Computed values

SevenNet-l3i5 (machine-learned potential) gives a (11$\bar{2}$0)-oriented rhombohedral CuAlF$_{6}$ surface (space group R$\bar{3}$) (9.7 Å thick) a surface energy per unit area of 0.42 J/m2.
DFT-r2SCAN predicts that a (110)-oriented cubic Fr$_{2}$Se surface (space group Fm$\bar{3}$m) (14.9 Å thick) has a theoretical band gap of 1.51 eV.
r2SCAN+D3(BJ) gives a neutral W vacancy (next to 1 S and 5 Se) in monoclinic TaW$_{3}$S$_{3}$Se$_{5}$ (space group Pm) (24 atoms per supercell) a DOS near E$_{F}$ (about ±0.4 eV) of 0.376 states/eV per atom.
DFT-r2SCAN gives Na6CdGe2 (space group C2/m) a minimum interatomic distance of 2.573 Å.
r2SCAN+SOC gives a (100)-oriented tetragonal WPtAu surface (space group P4/nmm) (5.5 Å thick) a WF of 4.98 eV.
DFT-PBEsol gives a (0001)-oriented rhombohedral Ag$_{3}$Al$_{4}$ surface (space group R$\bar{3}$m) (15.2 Å thick) a theoretical band gap of 0.00 eV.
DFT-PBEsol predicts that the (001) surface of ZnGeO3 (space group Pnma) (7.5 Å film) has an E$_{vac}$ − E$_{CBM}$ of 5.67 eV.
SCAN predicts that a neutral Rb antisite on the Cs site in hexagonal ordered Cs$_{0.5}$Rb$_{0.5}$YSe$_{2}$ (space group P$\bar{6}$m2) (32-atom supercell, elemental reference states) (remark: doubtful: it includes the strain energy of another functional's geometry) has a defect formation energy of 0.04 eV.
DFT-r2SCAN predicts that KGeF3 (space group P21/m) (remark: doubtful) has an electron effective mass m* of 1.35 m0.
DFT-PBEsol gives Mg substituting for V (site 1 of 3) in V5S8 (space group C2/m) (1 in 10) a lattice parameter a of 11.09 Å, a lattice constant b of 6.495 Å, a lattice parameter c of 7.881 Å, an average distance from the impurity site to the 6 nearest atoms of 2.485 Å and a change in average atomic volume of 3.650 %.
DFT-PBEsol gives a neutral Co vacancy in tetragonal RuCo$_{2}$Ni (space group P4/mmm) (32 atoms per supercell) a DOS near E$_{F}$ (about ±0.4 eV) of 1.465 states/eV per atom, a spin polarisation in the vicinity of the Fermi level of -3.59 %, a net spin magnetisation per cell of 27.02 μ_B and a max. atomic spin moment m$_{s}$ of 1.365 μ_B.
r2SCAN+SOC predicts that Cl on the Te site in tetragonal Pd$_{2}$AgTe$_{4}$ (space group I4$_{1}$/amd) (on 1 of 16 sublattice sites) has a DOS near E$_{F}$ (about ±0.4 eV) of 0.537 states/eV per atom.
DFT-PBEsol gives Ba3Al2Bi4 (space group C2/m) a DOS near E$_{F}$ (about ±0.4 eV) of 0.253 states/eV per atom.
DFT-HSE06 gives W on the Cd site in tetragonal CdAs$_{2}$ (space group I4$_{1}$22) (on 1 of 8 sublattice sites) (remark: doubtful: it includes the strain energy of another functional's geometry) a substitutional energy of 3.82 eV.
DFT-PBEsol gives Zn on the Ag site in tetragonal BaAgTeF (space group P4/nmm) (on 1 of 8 sublattice sites) a substitutional energy of 1.11 eV.
DFT-r2SCAN gives Ge6As4SbP (space group Cm) a theoretical band gap of 0.63 eV.
HSEsol predicts that a neutral Nb vacancy in NbPtB (space group Cmcm) (30-atom cell) has a DOS near E$_{F}$ (about ±0.4 eV) of 0.345 states/eV per atom.
HSE12+SOC predicts that a (100)-oriented tetragonal La$_{2}$YSb$_{2}$ surface (space group P4/mbm) (12.5 Å thick) has a WF of 3.20 eV.
DFT-HSE06 predicts that a neutral Ta-on-Nb antisite in Ti2Ta5Nb (space group I4/mmm) (32-atom cell, from the pure elements) (remark: doubtful: it includes the strain energy of another functional's geometry) has a defect formation energy of -0.01 eV.
DFT-HSE06 gives a (010)-oriented double perovskite Sc$_{2}$MnNiO$_{6}$ surface (8.0 Å thick) (remark: not the ground state) a ⟨d$_{NN}$⟩ of 1.903 Å, a vertical distance between the film's topmost and bottommost nuclei of 7.048 Å and a minimum interatomic distance of 1.766 Å.
DFT-HSE06 predicts that a neutral Ba vacancy in cubic Ba$_{2}$ScSnO$_{6}$ (space group Fm$\bar{3}$m) (30 atoms per supercell) has a DOS near E$_{F}$ (about ±0.4 eV) of 0.649 states/eV per atom.
PBEsol+SOC gives Sn substituting for Bi in SrCuBi (space group P-6m2) (1 in 8) a substitutional energy of 0.15 eV.
r2SCAN+D3(BJ)-ATM predicts that Zr on the In site (site 1 of 2) in triclinic CdIn$_{2}$SeTe$_{3}$ (space group P1) (on 1 of 10 sublattice sites) has a theoretical largest gap near E$_{F}$ of 1.182 eV and a theoretical electronic gap between occupied and empty levels of 0.124 eV.
DFT-HSE06 predicts that a neutral Ta vacancy (site 1 of 2) in tetragonal Ta$_{3}$Sn (space group P4/mmm) (32 atoms per supercell) has a DOS near E$_{F}$ (about ±0.4 eV) of 0.566 states/eV per atom.
HISS+SOC predicts that monoclinic Pb$_{2}$HgS$_{3}$ (space group C2/m) has a theoretical direct band gap of 1.803 eV.
DFT-HSE06 predicts that Zn substituting for Cu in HfCuSn (space group P31m) (1 in 9) has a substitutional energy of 0.56 eV.
DFT-r2SCAN gives monoclinic Fe$_{2}$Pt$_{5}$Pd$_{5}$ (space group C2/m) a DOS near E$_{F}$ (about ±0.4 eV) of 0.784 states/eV per atom, a spin polarisation in the vicinity of the Fermi level of -17.63 % and a max. atomic spin moment m$_{s}$ of 3.556 μ_B.
DFT-HSE06 gives a neutral S vacancy (site 3 of 4) in rhombohedral ordered CdS$_{0.5}$Te$_{0.5}$ (space group R3m) (48 atoms per supercell) a theoretical largest gap near E$_{F}$ of 0.713 eV and a theoretical electronic gap between occupied and empty levels of 0.713 eV.
DFT (LDA) gives a neutral Ag vacancy in Sc2Zr2Ag (space group I4/mmm) (25-atom cell) a DOS near E$_{F}$ (about ±0.4 eV) of 1.333 states/eV per atom.
DFT-HSE06 gives a (100)-oriented tetragonal CaNiAsN surface (space group P4/nmm) (5.5 Å thick) a DOS near E$_{F}$ (about ±0.2 eV) of 0.257 states/eV per atom.
DFT-r2SCAN predicts that hexagonal V$_{3}$S$_{4}$ (space group P6$_{3}$/m) has a lattice parameter a of 9.089 Å and a lattice parameter c of 3.234 Å. Experiment gives V3S4 (P63/m) a = 9.099, c = 3.297 Å (100 K, diffraction).
DFT (LDA) gives a (11$\bar{2}$0)-oriented NiAs-type PdTe surface (6.2 Å thick) (remark: doubtful: it includes the strain energy of another functional's geometry) a surface energy per unit area of 0.72 J/m2.